DFT results

With r2SCAN+rVV10, we obtain for monoclinic Cl6HRu (space group C2/m, #12) (under 2 GPa) a magnetic moment of 0.00 μB per atom.

Calculations on L12 Cu3Fe with HSE12 (remark: not the ground state) yield a magnetic moment of 0.81 μB per atom.

With LDA, we obtain for monoclinic CuNiO2 (space group C2/m, #12) (+1% biaxial (001) strain at constant perpendicular cell length) a magnetic moment of 0.24 μB per atom.

With r2SCAN, we obtain for La6MnZnN2 (space group I4/mmm) a magnetic moment of 0.21 μB per atom.

Calculations on tetragonal CuMnNNi2 (space group P4/mmm, #123) with HSE06 (remark: not the ground state) yield a magnetic moment of 1.00 μB per atom.

With r2SCAN+rVV10, we obtain for monoclinic BiCrCuO6Sc (space group Cm, #8) a magnetic moment of 0.30 μB per atom.

Calculations on trigonal F6LiRu (space group P312, #149) (biaxially strained by +1.2% in the (0001) plane) with PBEsol yield a magnetic moment of 0.38 μB per atom.

With HSE06+D3(BJ), we obtain for trigonal S6TaTiV (space group P3m1, #156) (using the TiSnTaS6 cell parameters) a magnetic moment of 0.12 μB per atom.

With TASK, we obtain for tetragonal GaLiMn2O4 (space group I-42m, #121) (remark: not the ground state) a magnetic moment of 1.25 μB per atom.

Calculations on cubic CoGaMn2 (space group F-43m, #216) (biaxially strained by +2.4% in the (001) plane) with rSCAN yield a magnetic moment of 1.99 μB per atom. In experiments on unstrained CoGaMn2 (F-43m), the saturation moment per atom is 0.5125 μB (polycrystal, 5 K, SQUID VSM magnetisation).

With r2SCAN, we obtain for cubic Ca2O6RuSc (space group Fm-3m, #225) (remark: not the ground state) a magnetic moment of 0.30 μB per atom.

With HISS, we obtain for Fe3MnB2 (space group Fmm2) a magnetic moment of 1.98 μB per atom.

Calculations on orthorhombic CoGe (space group Pnma, #62) (using the CoSi cell parameters) with r2SCAN yield a magnetic moment of 0.22 μB per atom.

Calculations on rhombohedral CrRbS2 (space group R3m, #160) with r2SCAN yield a magnetic moment of 0.75 μB per atom.

Calculations on tetragonal Cu4Ti3 (space group I4/mmm, #139) with WC yield a magnetic moment of 0.05 μB per atom.

Calculations on hexagonal MnPd5 (space group P-62m, #189) with HSEsol (remark: not the ground state) yield a magnetic moment of 0.99 μB per atom.

Calculations on FeCo2Ga (space group Fm-3m) (+1.5% uniaxial strain along [111]) with PBEsol yield a magnetic moment of 1.25 μB per atom. Measurements on unstrained FeCo2Ga (Fm-3m) find a saturation moment per atom of 1.29 μB.

Calculations on cubic Ni4YbZn (space group F-43m, #216) with r2SCAN (remark: doubtful; 4f moments left out) yield a magnetic moment of 0.22 μB per atom.

Calculations on GdCuOSe (space group P4/nmm) (+2.25% uniaxial strain along [100], other dimensions held) with HSE06 yield a magnetic moment of 1.75 μB per atom.

Calculations on Cu2Co2PtNi (space group P4/mmm) with PBEsol yield a magnetic moment of 0.67 μB per atom.

With B3PW91, we obtain for cubic Cr4MgMnSe8 (space group F-43m, #216) a magnetic moment of 1.21 μB per atom.

Calculations on tetragonal Be3Fe (space group P4/mmm, #123) (+1.6% strain along the [110] axis, no transverse cell relaxation) with WC (remark: not the ground state) yield a magnetic moment of 0.00 μB per atom.

With LDA (VWN), we obtain for tetragonal GaIr2Mn (space group P4/mmm, #123) (using the Ir2ZnGa cell parameters) a magnetic moment of 1.04 μB per atom.

With PBEsol+SOC, we obtain for L12 MnPt3 (space group Pm-3m) (+1.6% biaxial strain in the (110) plane) a magnetic moment of 1.05 μB per atom. Experimentally, unstrained MnPt3 (Cu3Au type, Pm-3m) has a saturation moment per atom of 1.03 μB (77 K).